| Compound | Space group | Case | lab value | Theory | Remark | Result |
|---|---|---|---|---|---|---|
| LiPt | P-6m2 | - | - | BLYP | - | mean Fermi velocity 8.424 10⁵ m/s; Drude plasma energy (mean over directions) 6.672 eV; Drude plasma energy (in the basal plane) 7.876 eV; Drude plasma energy (along c) 3.082 eV; resistivity times mean free path, ρλ (mean over directions) 9.868 10⁻¹⁶ Ω m²; resistivity times mean free path, ρλ (in the basal plane) 7.179 10⁻¹⁶ Ω m² |
| CaPd2Si2 | I4/mmm, tetragonal | - | - | LDA | - | density of states within about 0.2 eV of the Fermi level 0.517 states/eV per atom |
| B2 PdCu | Pm-3m | - | - | optB86b-vdW | - | elastic constant C44 95.93 GPa; Drude plasma energy (mean over directions) 5.834 eV; resistivity times mean free path, ρλ (mean over directions) 9.368 10⁻¹⁶ Ω m²; Poisson's ratio (Hill average) 0.366 |
| CoAgAl3 | P3m1, trigonal | - | - | EAM (force field) | - | volume 16.9 Å³/atom |
| ilmenite-type CdGeO3 | - | fixed CdTiO3 cell | - | GGA-PBEsol | - | mean distance to the nearest neighbour 1.982 Å; mean distance from the Ge site to its 6 nearest neighbours 1.945 Å |
| CaCd2P2 | P-3m1, trigonal | - | volume = 22.28 Å³/atom (diffraction) | PBE+D4 | - | volume 22.2 Å³/atom |
| ThCr2Si2-type BaPd2As2 | - | - | - | GGA-PBEsol | - | resistivity times mean free path, ρλ (along c) 11.04 10⁻¹⁶ Ω m² |
| AgCuAl2 | P2/m, monoclinic | - | - | GGA-PBE | - | volume 15.4 Å³/atom |
| Ag | Fm-3m | - | - | r²SCAN | doubtful | density of states within about 0.2 eV of the Fermi level 0.258 states/eV per atom |
| Al2BAs3 | I-4m2, tetragonal | - | - | GGA-PBEsol | without LO-TO splitting | highest zone-center phonon 581 cm-1 |
| WSiC2 | R3m, rhombohedral | - | - | LAK | - | density of states within about 0.2 eV of the Fermi level 0.376 states/eV per atom; mean Fermi velocity 3.526 10⁵ m/s |
| K2PdBr4 | P4/mmm | +2% uniaxial strain along [001] | - | r²SCAN | - | electron effective mass 0.80 m_e |
| rhombohedral GeTe | - | external pressure of 3 GPa | - | r²SCAN | - | theoretical smallest direct gap 0.478 eV |
| fluorite-type CoSi2 | - | -3% [001] uniaxial strain | unstrained CoSi2 (Fm-3m): plasma energy = 5.8 eV (optical) | RPBE | - | density of states within about 0.2 eV of the Fermi level 0.356 states/eV per atom; mean Fermi velocity 7.194 10⁵ m/s; Drude plasma energy (mean over directions) 6.314 eV; Drude plasma energy (in the basal plane) 6.417 eV; Drude plasma energy (along c) 6.102 eV; resistivity times mean free path, ρλ (mean over directions) 9.343 10⁻¹⁶ Ω m² |
| Cu3Au-type PdCu3 | - | fixed AuCu3 cell | - | PBE+SOC | doubtful | mean Fermi velocity 6.243 10⁵ m/s |
| YAg | R-3m, rhombohedral | - | - | PET-OMAD-S (machine-learned potential) | - | shear modulus (Hill average) 27.64 GPa; Young's modulus (Hill average) 73.00 GPa; elastic constant C11 92.87 GPa; elastic constant C12 55.18 GPa; elastic constant C44 35.74 GPa; highest zone-centre vibration of the computed cell 140.8 cm⁻¹ |
| Li2O | Fm-3m, cubic | external pressure of 6 GPa | Li2O (CaF2 type, Fm-3m) at ambient pressure: density = 2.013 g/cm³; Li2O (fluorite, Fm-3m) at ambient pressure: a = 4.62 Å (X-ray diffraction) | GGA-PBEsol | - | lattice constant a 4.490 Å; density 2.192 g/cm³; mean distance to the nearest neighbour 1.944 Å; shortest distance from Li to its first shell of neighbours 1.944 Å; longest distance from Li to its first shell of neighbours 1.944 Å; change in volume -6.098 % |
| hexagonal PdTe | - | - | resistivity = 61.7 μΩ cm (NiAs-type hexagonal, single crystal, 300 K, four-probe resistivity) | r²SCAN | - | resistivity from phonons at 300 K (in the basal plane) 32.48 μΩ cm; resistivity from phonons at 300 K (along c) 21.09 μΩ cm; electrons' mean free path at 300 K 4.834 nm |
| ordered Mg0.5Zn0.5Se | P3m1, trigonal | biaxially strained by -1.5% in the (0001) plane | - | GGA-PBEsol | - | electron effective mass 0.13 m_e |
| B2AsSb | P-4m2, tetragonal | biaxially strained by +2.4% in the (001) plane | - | LAK | - | lowest optical phonon at the zone centre (negative if imaginary) 168.3 cm⁻¹ |
| CsCl-type MgPd | Pm-3m, cubic | - | - | r²SCAN | - | bulk modulus 104 GPa |
| Ir | - | - | bulk modulus = 339 GPa (fcc, high-pressure powder XRD) | GGA-PBEsol | - | bulk modulus 388 GPa |
| AlN | - | biaxially strained by +0.5% in the (10-10) plane | unstrained AlN (2H, P63mc): band gap = 6.2 eV (direct) | HSE06+D3(BJ) | - | theoretical band gap 5.50 eV |
| KZnSb | P63/mmc | - | a = 4.54, c = 10.5 Å (diffraction) | GGA-PBEsol | - | lattice constant a 4.500 Å; density 4.102 g/cm³; mean distance to the nearest neighbour 2.960 Å |